DFT results

When MgZn3Se2TeS (space group Cm, monoclinic) is calculated with HSE06, the hole mass (harmonic mean over directions) is 0.367 m_e and the energy of mixing from MgZn3Se2Te2 and MgZn3Se2S2 in the Cmm2 structure is 16.12 meV/atom.

When YNpSb2 (space group P4/mmm, tetragonal) is calculated with MS1, the energy of formation is -0.56 eV per atom.

We ran PBEsol on Cl substituting for S (next to 4 Cd) in Cd4HgS2Se3 (space group P1) (1 in 6) and found that its calculated widest gap near the Fermi level is 0.219 eV and its calculated gap between filled and empty levels is 0.000 eV.

When a substitutional Te impurity at the S site (6-fold site) in SrCuInS3 (space group Cmcm, orthorhombic) (1 of 18 replaced) is calculated with r²SCAN, the lattice constant a is 3.910 Å, the lattice constant b is 12.87 Å, the lattice constant c is 10.22 Å, the mean distance from the doped site to its 2 nearest neighbours is 2.587 Å and the change in volume per atom is 2.837 %.

We ran DSH on a neutral S-on-Si antisite defect in Li2RaSiS4 (space group I-42m, tetragonal) (supercell of 32 atoms) and found that its calculated widest gap near the Fermi level is 2.426 eV and its calculated gap between filled and empty levels is 2.426 eV.

We ran PBEsol on InGa3As2Sb2 (space group Fmm2) and found that its highest zone-centre vibration of the computed cell is 239.0 cm⁻¹ and its energy of mixing from Ga2AsSb and In2AsSb in the P-4m2 structure is 8.118 meV/atom.

We ran LAK on a neutral Rh-on-La antisite defect in MgLaRh4 (space group F-43m, cubic) (supercell of 24 atoms) and found that its density of states within about 0.4 eV of the Fermi level is 0.854 states/eV per atom.

When a substitutional C impurity at the O site (3-fold site) in M-yttrium orthotantalate (space group C2/c, monoclinic) (C doping level: 12.5%) is calculated with HSEsol, the calculated widest gap near the Fermi level is 2.024 eV, the calculated gap between filled and empty levels is 2.024 eV, the net spin moment of the cell is 2 μB and the largest spin moment on one atom is 1.044 μB. Experimentally, undoped YTaO4 (C2/c) has a band gap of 5.0 eV (transmittance).

When the (11-20) surface of V4AuC2S (space group P-6m2) (7.5 Å film) is calculated with r2SCAN+D3(BJ)-ATM, the surface energy is 2.52 J/m².

We ran optB88-vdW on P substituting for Te (site 3 of 3) in Hf4S4SeTe3 (space group P1) (1 in 6) (remark: doubtful: it includes the strain energy of another functional's geometry) and found that its substitution energy is 0.75 eV.

When Ga4Al3N7 (space group Cm, monoclinic) is calculated with HISS, the calculated widest gap near the Fermi level is 4.860 eV and the calculated gap between filled and empty levels is 4.860 eV.

We ran MACE-MPA-0 (machine-learned potential) on a neutral native Mg interstitial in magnesium scandium selenide spinel (relative to the pure elements, supercell of 28 atoms) and found that its defect formation energy is 0.18 eV.

When Ba2Sr6Au (space group Fm-3m, cubic) is calculated with PET-OMat-S (machine-learned potential) (remark: without LO-TO splitting), the top optical phonon is 114 cm⁻¹.

We ran HSE06 on the (110) surface of SrLaCoH6 (space group F-43m, cubic) (film thickness 5.1 Å) and found that its largest spin moment on one atom is 0.885 μB.

When Bi substituting for Zr (next to 6 N) in Hf2Zr2CN3 (space group P3m1) (1 in 8) is calculated with r²SCAN, the lattice constant a is 3.205 Å, the lattice constant c is 11.07 Å, the mean distance from the doped site to its 6 nearest neighbours is 2.454 Å and the change in volume per atom is 2.233 %.

When Co4Se7S (space group R3, rhombohedral) is calculated with SCAN, the density of states within about 0.4 eV of the Fermi level is 0.741 states/eV per atom.

We ran r2SCAN+rVV10 on FePSe (space group P21/c, monoclinic) and found that its volume is 14.3 Å³ per atom.

We ran vdW-DF-C09 on the (001) surface of Hf2Sn (space group I4/mmm, tetragonal) (film thickness 19.2 Å) and found that its density of states within about 0.2 eV of the Fermi level is 1.020 states/eV per atom.

We ran HISS+SOC on an ultrathin sheet of MoVTe4 (space group Cm, monoclinic) (2-layer-thick film) and found that its density of states within about 0.2 eV of the Fermi level is 0.326 states/eV per atom.

We ran HSE06 on Hf3Ir5B2 (space group P4/mbm, tetragonal) and found that its density of states within about 0.4 eV of the Fermi level is 0.199 states/eV per atom.

We ran PET-OMat-S (machine-learned potential) on Ta6RhPt5 (space group Immm, orthorhombic) and found that its lowest optical phonon at the zone centre (negative if imaginary) is 87.54 cm⁻¹.

When the (11-20) surface of copper aluminum selenide (CuAlSe2) (space group R3m, rhombohedral) (film thickness 9.9 Å) is calculated with r2SCAN+rVV10, the ionization potential is 5.08 eV.

We ran HSE06 on a substitutional Ga impurity at the Zn site (site 2 of 3) in ScHf2Zn9 (space group C2/m, monoclinic) (1 of 27 replaced) and found that its density of states within about 0.4 eV of the Fermi level is 0.491 states/eV per atom.

We ran r2SCAN+rVV10 on MnSbS2Cl (space group Pnma, orthorhombic) (remark: not the ground state) and found that its largest spin moment on one atom is 4.492 μB.